1. NaAl11O17 (P63/mmc): revPBE+D3 polycrystalline shear modulus G 69.0 GPa, isotropic Young's modulus 180 GPa, isotropic Poisson ratio ν 0.304, elastic tensor component C11 321 GPa, elastic tensor component C12 124 GPa, elastic tensor component C13 64.4 GPa [experiment: Young's modulus 210 GPa (β-Al2O3), Poisson's ratio 0.25 (beta alumina, ceramic, nominal composition), C11 351 GPa (beta alumina, single crystal, optical interferometry), C12 143 GPa (beta alumina, single crystal, inelastic neutron scattering)]
2. ZrB12 (Fm-3m): BLYP polycrystalline shear modulus G 202 GPa, isotropic Young's modulus 465 GPa, isotropic Poisson ratio ν 0.149, elastic tensor component C11 426 GPa, elastic tensor component C12 118 GPa, elastic tensor component C13 118 GPa [experiment: C11 443 GPa (low-temperature measurement), C12 129 GPa (low-temperature measurement)]
3. α-PbAlO(BO3): DFT-LDA polycrystalline shear modulus G 51.5 GPa, isotropic Young's modulus 130 GPa, isotropic Poisson ratio ν 0.258, elastic tensor component C11 89.7 GPa, elastic tensor component C12 37.8 GPa, elastic tensor component C13 95.6 GPa
4. alpha-Mg3Bi2 (P-3m1): optB86b-vdW polycrystalline shear modulus G 16.1 GPa, isotropic Young's modulus 42.4 GPa, isotropic Poisson ratio ν 0.316, elastic tensor component C11 63.5 GPa, elastic tensor component C12 33.5 GPa, elastic tensor component C13 20.4 GPa [experiment: shear modulus 13.4 GPa (resonant ultrasound spectroscopy), Young's modulus 36 GPa (by resonant ultrasound spectroscopy)]
5. sinoite (Si2ON2): rVV10 polycrystalline shear modulus G 93.0 GPa, isotropic Young's modulus 221 GPa, isotropic Poisson ratio ν 0.191, elastic tensor component C11 282 GPa, elastic tensor component C12 64.9 GPa, elastic tensor component C13 43.3 GPa [experiment: shear modulus 100 GPa (ceramic, extrapolated to zero porosity, MgO additive, ultrasonic phase comparison), Young's modulus 220 GPa (ceramic, hot-pressed), Poisson's ratio 0.2 (polycrystal, 100% dense, ultrasonic pulse-echo overlap and resonance)]
6. diopside (CaMgSi2O6): SCAN polycrystalline shear modulus G 73.9 GPa, isotropic Young's modulus 183 GPa, isotropic Poisson ratio ν 0.240, elastic tensor component C11 218 GPa, elastic tensor component C12 77.6 GPa, elastic tensor component C13 60.8 GPa [experiment: shear modulus 67 GPa (clinopyroxene, 298 K), Young's modulus 160.3 GPa (diopside, isotropic mean value for mineral), Poisson's ratio 0.26 (diopside, isotropic mean value for mineral)]
7. dimorphite (As4S3) (Pnma): DFT-LDA polycrystalline shear modulus G 8.52 GPa, isotropic Young's modulus 21.5 GPa, isotropic Poisson ratio ν 0.261, elastic tensor component C11 25.9 GPa, elastic tensor component C12 10.0 GPa, elastic tensor component C13 11.3 GPa
8. Mg7Si4O14(OH)2 (C2): HSEsol polycrystalline shear modulus G 97.3 GPa, isotropic Young's modulus 240 GPa, isotropic Poisson ratio ν 0.235
9. diamond cubic Si: HSE06+D3 polycrystalline shear modulus G 69.9 GPa, isotropic Young's modulus 171 GPa, isotropic Poisson ratio ν 0.220, elastic tensor component C11 173 GPa, elastic tensor component C12 66.2 GPa, elastic tensor component C13 66.2 GPa [experiment: shear modulus 64.1 GPa, Young's modulus 169 GPa (diamond, 298 K, in the (111) plane), Poisson's ratio 0.22 (polycrystal, polysilicon), C11 167.4 GPa (diamond structure, elastic wave velocity), C12 64 GPa (single crystal, 300 K), C13 67.4 GPa (single crystal, sample axes, axes 1 and 2 not cube axes, laser ultrasonics group velocity)]
10. spinel ZnGa2O4 (Fd-3m): revPBE polycrystalline shear modulus G 74.9 GPa, isotropic Young's modulus 194 GPa, isotropic Poisson ratio ν 0.296, elastic tensor component C11 220 GPa, elastic tensor component C12 128 GPa, elastic tensor component C13 128 GPa [experiment: Young's modulus 227 GPa (polycrystal)]
11. Hf2SnC MAX phase: r2SCAN+D3 polycrystalline shear modulus G 96.9 GPa, isotropic Young's modulus 240 GPa, isotropic Poisson ratio ν 0.237, elastic tensor component C11 266 GPa, elastic tensor component C12 67.3 GPa, elastic tensor component C13 109 GPa [experiment: Young's modulus 237 GPa]
12. chalcopyrite AgGaS2 (I-42d): r2SCANh polycrystalline shear modulus G 20.7 GPa, isotropic Young's modulus 56.5 GPa, isotropic Poisson ratio ν 0.364, elastic tensor component C11 91.3 GPa, elastic tensor component C12 60.0 GPa, elastic tensor component C13 60.1 GPa [experiment: shear modulus 19 GPa, Young's modulus 52 GPa, Poisson's ratio 0.37, C11 87.9 GPa (chalcopyrite, Brillouin scattering), C12 58.4 GPa (tetragonal, single crystal, 298 K), C13 59.2 GPa (tetragonal, single crystal, 298 K)]
13. AuGa2 (Fm-3m): DFT (r2SCAN) polycrystalline shear modulus G 19.0 GPa, isotropic Young's modulus 53.1 GPa, isotropic Poisson ratio ν 0.400, elastic tensor component C11 105 GPa, elastic tensor component C12 80.3 GPa, elastic tensor component C13 80.3 GPa
14. orthorhombic PbHfO3 (Pbam): revTPSS polycrystalline shear modulus G 76.6 GPa, isotropic Young's modulus 194 GPa, isotropic Poisson ratio ν 0.263, elastic tensor component C11 207 GPa, elastic tensor component C12 98.2 GPa, elastic tensor component C13 60.9 GPa
15. zhangpeishanite (BaClF): r2SCAN0 polycrystalline shear modulus G 21.5 GPa, isotropic Young's modulus 56.1 GPa, isotropic Poisson ratio ν 0.305, elastic tensor component C11 79.5 GPa, elastic tensor component C12 26.2 GPa, elastic tensor component C13 38.0 GPa [experiment: C11 71.9 GPa (sound velocities), C12 28.2 GPa (sound velocities), C13 31.9 GPa (sound velocities)]
16. MgAgAs-type ErPdSb: B3LYP polycrystalline shear modulus G 42.8 GPa, isotropic Young's modulus 110 GPa, isotropic Poisson ratio ν 0.290, elastic tensor component C11 134 GPa, elastic tensor component C12 64.6 GPa, elastic tensor component C13 64.6 GPa [experiment: Young's modulus 123 GPa (half-Heusler, polycrystal, spark plasma sintered, PEM)]
17. pyrope (Mg3Al2Si3O12): MS2 polycrystalline shear modulus G 91.4 GPa, isotropic Young's modulus 233 GPa, isotropic Poisson ratio ν 0.276, elastic tensor component C11 298 GPa, elastic tensor component C12 112 GPa, elastic tensor component C13 112 GPa [experiment: shear modulus 92 GPa (pyrope, garnet, single crystal, 298 K), Poisson's ratio 0.274 (295 K, Voigt-Reuss-Hill average of measured elastic constants), C11 295 GPa (pyrope, garnet, single crystal, 298 K), C12 111 GPa (pyrope, single crystal, 298 K, adiabatic)]
18. CaZn2 (Imma): DFT (PBEsol) polycrystalline shear modulus G 26.8 GPa, isotropic Young's modulus 68.4 GPa, isotropic Poisson ratio ν 0.279, elastic tensor component C11 117 GPa, elastic tensor component C12 15.1 GPa, elastic tensor component C13 36.7 GPa
19. hcp Y (P63/mmc): DFT (r2SCAN) polycrystalline shear modulus G 28.7 GPa, isotropic Young's modulus 69.9 GPa, isotropic Poisson ratio ν 0.220, elastic tensor component C11 83.1 GPa, elastic tensor component C12 29.1 GPa, elastic tensor component C13 16.7 GPa [experiment: shear modulus 25.6 GPa (hexagonal), Young's modulus 63.5 GPa (CRC handbook value), Poisson's ratio 0.243 (polycrystal, 295 K), C11 77.9 GPa, C12 28.5 GPa (hexagonal, single crystal, 298 K, adiabatic), C13 21 GPa (hcp, single crystal, 350 K)]
20. rock-salt EuS (Fm-3m): optB88-vdW polycrystalline shear modulus G 41.1 GPa, isotropic Young's modulus 99.3 GPa, isotropic Poisson ratio ν 0.209, elastic tensor component C11 150 GPa, elastic tensor component C12 10.5 GPa, elastic tensor component C13 10.5 GPa [experiment: C11 131 GPa (cubic, 77 K), C12 11 GPa (ultrasonic velocity)]
21. Ti2CS (P63/mmc): RPBE polycrystalline shear modulus G 126 GPa, isotropic Young's modulus 303 GPa, isotropic Poisson ratio ν 0.200, elastic tensor component C11 315 GPa, elastic tensor component C12 89.8 GPa, elastic tensor component C13 92.2 GPa [experiment: shear modulus 125 GPa (hexagonal 211 MAX phase, ceramic, 300 K, ultrasonic echo-pulse), Young's modulus 290 GPa (211 MAX phase), Poisson's ratio 0.16 (ultrasonic pulse-echo sound velocities)]
22. chalcopyrite ZnSnP2 (I-42d): PBE0 polycrystalline shear modulus G 43.4 GPa, isotropic Young's modulus 109 GPa, isotropic Poisson ratio ν 0.255, elastic tensor component C11 112 GPa, elastic tensor component C12 54.0 GPa, elastic tensor component C13 54.6 GPa
23. Na3Li(SO4)2·6H2O (R3c): r2SCAN+D4 polycrystalline shear modulus G 16.5 GPa, isotropic Young's modulus 42.8 GPa, isotropic Poisson ratio ν 0.299, elastic tensor component C11 59.3 GPa, elastic tensor component C12 24.6 GPa, elastic tensor component C13 22.7 GPa
24. wurtzite ZnS (P63mc): BEEF-vdW polycrystalline shear modulus G 32.2 GPa, isotropic Young's modulus 83.1 GPa, isotropic Poisson ratio ν 0.291, elastic tensor component C11 112 GPa, elastic tensor component C12 48.8 GPa, elastic tensor component C13 35.8 GPa [experiment: shear modulus 33.3 GPa (single crystal), Young's modulus 87.3 GPa (single crystal), Poisson's ratio 0.31 (single crystal), C11 124 GPa (wurtzite (2H), single crystal, 298 K), C12 66.3 GPa, C13 45 GPa (wurtzite (2H), single crystal, 298 K)]